Computed values

| Crystal | Space group | Functional | Average volume per atom [Å³/atom] | observed |
|---|---|---|---|---|
| SrCd₂Sb₂ | P3̄m1 | PBE0 | 30.8 | volume 30.04 Å³/atom (diffraction) |
| antifluorite K₂S | - | r2SCAN | 33.9 | volume 33.65 Å³/atom (diffraction) |
| CrF2 | P21/c | r²SCAN0 | 12.8 | volume 12.96 Å³/atom (diffraction) |
| cubic BSb | - | rVV10 | 18.6 | - |
| EuBiW2O9 | Pnma | revPBE+D3 | 14.3 | volume 13.99 Å³/atom (293 K, diffraction) |
| Cu2MnIn | Fm-3m | PBEsol | 14.1 | volume 15.02 Å³/atom (diffraction) |
| LaIn3 | Pm-3m | r²SCAN+D3 | 26.5 | - |
| zinc-blende BeTe | - | r²SCAN+D3 | 22.2 | - |
| o-LiBH₄ | - | PET-OMATPES (a learned potential that was trained on r²SCAN), at its own relaxed structure and not DFT's | 8.4 | - |
| LaTi₂Al₂₀ | Fd3̄m | PBE0 | 17.1 | volume 17.52 Å³/atom (298 K, diffraction) |
| ScCl3 | R-3 | MACE-MPA-0 (a learned potential that was trained on PBE), at its own relaxed structure and not DFT's | 30.0 | volume 26.11 Å³/atom (293 K, diffraction) |
| CeCoIn₅ | P4/mmm | HSEsol | 22.9 | volume 22.80 Å³/atom (diffraction) |
| InBr | Cmcm | HSE06+D3 | 30.7 | volume 32.67 Å³/atom (diffraction) |
| NaCl-type KH | - | PBE | 23.1 | volume 23.15 Å³/atom (diffraction) |
| SbSeI | Pnma | PBE | 36.0 | volume 31.15 Å³/atom (diffraction) |
| tetragonal spinel LiZnNbO₄ | - | PBEsol | 10.9 | volume 11.09 Å³/atom (diffraction) |
| berthierite (FeSb2S4) | Pnma | LDA | 18.4 | volume 21.65 Å³/atom (diffraction) |
| B2 RuGa | - | r²SCAN+rVV10 | 13.4 | volume 13.64 Å³/atom (diffraction) |
| Rb2AgVS4 | Fddd | vdW-DF-cx | 27.3 | volume 28.16 Å³/atom (diffraction) |
| RbAuI3 | C2/m | optB86b-vdW | 39.7 | volume 40.85 Å³/atom (295 K, diffraction) |
| cubic perovskite BaIrO₃ | - | r²SCAN0 | 12.8 | volume 13.79 Å³/atom (diffraction) |
| Ca3WO6 | P21/c | PBE+D3 | 12.8 | volume 12.91 Å³/atom (diffraction) |
| Ba₂HgS₅ | Pnma | AM05 | 27.4 | volume 27.67 Å³/atom (293 K, diffraction) |
| Bi₃FeMo₂O₁₂ | C2/c | r²SCAN+U | 13.8 | - |